First-principles data

## PdPt4S8 [R-3m], absolute temperature 300 K
r²SCAN results
median speed of the phonons responsible for heat conduction along the hardest heat-flow direction: 1.5 km/s
median τ of heat-carrying phonons along the direction of lowest κ: 11 ps

## K3BaCu7S6 [C2/m]
r²SCAN results
average on-site force constant of K: 37 N/m
average on-site force constant of Ba: 61 N/m
average on-site force constant of Cu: 87 N/m
average on-site force constant of S: 114 N/m

## YF3 [P-3c1]
HSE results
clamped-ion dielectric permittivity ε(∞): 2.55
refractive index: 1.60
refractive index anisotropy (Δn): 0.009
below-bandgap Fresnel reflectance: 0.053
optical polarizability: 3.74 Å³ per formula unit
experimental value: YF3 (Pnma): electronic permittivity 2.397 (along b, 295 K, polarized infrared reflectance), refractive index 1.46 (at 2500 nm)

## SrCaCr2O8 [I-4m2]
r²SCAN results
clamped-ion dielectric permittivity ε(∞): 3.28
ionic dielectric constant: 4.78
refractive index: 1.81
refractive index anisotropy (Δn): 0.107
below-bandgap Fresnel reflectance: 0.083
optical polarizability: 18.0 Å³ per formula unit

## LiAlAs2O7 [C2]
r²SCAN results
As–O nearest-neighbor distance: 1.65 Å
Al–O nearest-neighbor distance: 1.85 Å
Li–O nearest-neighbor distance: 2.01 Å

## B13C2 [R-3m]
r²SCAN results
relative increase in electrical resistivity with temperature at room temperature: 0.68 % per K
electrical resistivity at 77 K: 0.93 μΩ·cm
resistivity of a 8 nm nanowire along the most favorable of the three axes at room temperature: 42 μΩ·cm
current-weighted MFP at room temperature: 4.4 nm
Drude lifetime τ_D at room temperature: 10 fs
Wiedemann–Franz electronic thermal conductivity at room temperature: 16 W m⁻¹ K⁻¹

## anatase (TiO2), p-type carriers
PBEsol on HSE06 bands results
remark: The power factor isn't converged with the carriers' mesh of wavevectors
μ_drift (∥ a, 300 K): 17 cm² V⁻¹ s⁻¹
μ_drift (∥ c, 300 K): 33 cm² V⁻¹ s⁻¹

## NaPr(SeO4)2 [P-1]
r²SCAN results
root-mean-square displacement of sodium atoms along a at 298 K: 0.147 Å
u_rms(Na) along b at 298 K: 0.135 Å
root-mean-square displacement of sodium along the c axis at 298 K: 0.204 Å
root-mean-square displacement of praseodymium atoms along a at 298 K: 0.076 Å
u_rms(Pr) along b at 298 K: 0.082 Å
root-mean-square displacement of praseodymium along the c axis at 298 K: 0.089 Å

## Ag6TaVS8 [P-4m2]
r²SCAN+rVV10 results
rate of change of the top mode's frequency with pressure: -2.3 cm-1/GPa
Grüneisen parameter of the highest-frequency mode: -0.15
lowest mode Grüneisen parameter γ_i, excluding modes below 50 cm-1: -0.22
bulk modulus B: 27 GPa

## ordered Hg0.25Zn0.75O [Pmn2_1], conduction electrons
HSE06 + spin-orbit coupling results
peak relaxation-time-normalized power factor at room temperature: 1.7 ×10¹⁰ W/(m K² s)
peak relaxation-time-normalized power factor at 600 K: 4.7 ×10¹⁰ W/(m K² s)
peak relaxation-time-normalized power factor at 900 K: 8.6 ×10¹⁰ W/(m K² s)

## Ga2TiO5 [Cmcm], p-type carriers
HSE06 + spin-orbit coupling results
peak relaxation-time-normalized power factor at room temperature: 16 ×10¹⁰ W/(m K² s)
peak relaxation-time-normalized power factor at 600 K: 37 ×10¹⁰ W/(m K² s)
peak relaxation-time-normalized power factor at 900 K: 51 ×10¹⁰ W/(m K² s)

## BiSc3S6 [P21/m]
HSE results
clamped-ion dielectric permittivity ε(∞): 8.43
refractive index: 2.90
refractive index anisotropy (Δn): 0.157
below-bandgap Fresnel reflectance: 0.238
optical polarizability: 35.7 Å³ per formula unit

## Sc3O2F5 [Pnma], at 300 K
r²SCAN results
κ_L,a: 6.0 W m⁻¹ K⁻¹
lattice contribution to the b-axis thermal conductivity: 3.0 W m⁻¹ K⁻¹
LTC along the c-axis: 4.3 W m⁻¹ K⁻¹

## gudmundite (FeSbS)
r²SCAN results
α_e: 0.630
stabilisation energy of the electron polaron: 25 meV
m*_pol (electron): 4.8 mₑ
average LO phonon energy: 40 meV

## Rb2BaMo2O8 [R-3m], electrons
r²SCAN + spin-orbit coupling results
Seebeck coefficient (1e+18 cm⁻³ doping, 300 K): -707 μV K⁻¹
Seebeck coefficient (1e+19 cm⁻³ doping, 300 K): -508 μV K⁻¹
Seebeck coefficient (1e+20 cm⁻³ doping, 300 K): -312 μV K⁻¹
Seebeck coefficient (1e+21 cm⁻³ doping, 300 K): -127 μV K⁻¹

## BaGe2P2 [P4_2mc], conduction electrons
r²SCAN + spin-orbit coupling results
remark: The undoped crystal's own electrons and holes change the coefficient by 10 μV/K or more up to 10¹⁸ per cm³ at 900 K, and the second set's often at heavier doping and lower temperature too. Those values hang on the gap, and on giving electrons and holes the same relaxation time. r2SCAN usually makes a gap too narrow. HSE06 gives these bands a gap of 1.25 eV
Seebeck coefficient (1e+18 cm⁻³ doping, 900 K): -551 μV K⁻¹
Seebeck coefficient (1e+19 cm⁻³ doping, 900 K): -449 μV K⁻¹
Seebeck coefficient (1e+20 cm⁻³ doping, 900 K): -257 μV K⁻¹
Seebeck coefficient (1e+21 cm⁻³ doping, 900 K): -88 μV K⁻¹

## ordered Ga0.5Al0.5BO3 [R-3], absolute temperature 600 K
r²SCAN results
κ_L,a: 10 W m⁻¹ K⁻¹
lattice contribution to the b-axis thermal conductivity: 10 W m⁻¹ K⁻¹
LTC along the c-axis: 9.0 W m⁻¹ K⁻¹

## InCr2VO6 [R3]
r²SCAN+U results
root-mean-square displacement of oxygen along the c axis at 298 K: 0.071 Å
square root of the mean-square displacement (MSD) of O along an axis normal to c at 298 K: 0.067 Å

## FeInTeO6 [P4_2nm], absolute temperature 300 K
r²SCAN+U results
lattice contribution to the thermal conductivity: 14 W m⁻¹ K⁻¹
isotopically pure κ_ph: 14 W m⁻¹ K⁻¹
lattice contribution to the thermal conductivity with 100 nm grains: 8.0 W m⁻¹ K⁻¹
phonon thermal diffusivity: 5.3 mm²/s
C_V per unit volume: 2.66 MJ/(m³ K)
heat-capacity-weighted anharmonic phonon linewidth as a percentage of frequency: 1.3

## CaSc3(BO3)4 [R32]
r²SCAN results
one-dimensional rms displacement of Ca atoms at 0 K: 0.055 Å
one-dimensional rms displacement of Sc atoms at 0 K: 0.044 Å
one-dimensional rms displacement of B atoms at 0 K: 0.054 Å
one-dimensional rms displacement of O atoms at 0 K: 0.060 Å

## BiFe2InO6 [R3]
r²SCAN+U results
maximum phonon wavenumber: 651 cm-1
highest zone-centre LO frequency: 651 cm-1
average phonon frequency: 313 cm-1
θ_D (from mean phonon frequency): 600 K
largest phonon DOS gap: 18 cm-1
energy of zero-point lattice vibrations: 58.1 meV/atom

## BiMgO3 [R3], p-type carriers
HSE06 + spin-orbit coupling results
Seebeck coefficient (1e+18 cm⁻³ doping, 600 K): 752 μV K⁻¹
Seebeck coefficient (1e+19 cm⁻³ doping, 600 K): 554 μV K⁻¹
Seebeck coefficient (1e+20 cm⁻³ doping, 600 K): 355 μV K⁻¹
Seebeck coefficient (1e+21 cm⁻³ doping, 600 K): 158 μV K⁻¹

## TiGeO4 [I-4m2]
r²SCAN results
one-dimensional rms displacement of Ti atoms at 298 K: 0.057 Å
one-dimensional rms displacement of Ge atoms at 298 K: 0.057 Å
one-dimensional rms displacement of O atoms at 298 K: 0.075 Å

## ScRhF6 [R-3], absolute temperature 600 K
r²SCAN results
cubic-to-harmonic force ratio in percent at classical thermal displacements: 25
four-phonon share of heat-carrying phonon scattering in per cent: 17
wave-like tunneling share of κ_L in percent: 14